DFT results

In the lab, undoped CuGaO2 (R-3m) shows a band gap of 2.55 eV (powder, optical absorption). Within WC, a sulfur substitutional on oxygen (S_{O}) in delafossite CuGaO2 (3.12% S) is found to have a computed widest gap near the Fermi level of 0.932 eV and a computed gap between filled and empty levels of 0.932 eV. Within HSE06, a neutral Cd vacancy (site 6 of 8) in Cd4SeTe3 [Pm] (32-atom cell) (remark: doubtful: the run may have ended in a false, metastable or unconverged electronic or spin state) is found to have a computed widest gap near the Fermi level of 1.259 eV and a computed gap between filled and empty levels of 0.000 eV.